DFT results

The (11-20) surface of TlGaPAs (space group P3m1) (6.1 Å film) was studied in PBE, where its calculated direct gap Eg,dir equals 0.920 eV.
SrHfO3 (space group Pnma) was studied in LDA, where its calculated direct gap Eg,dir equals 4.130 eV. When SrHfO3 (Pnma) is measured, the band gap is 6.1 eV (film, spectroscopic ellipsometry).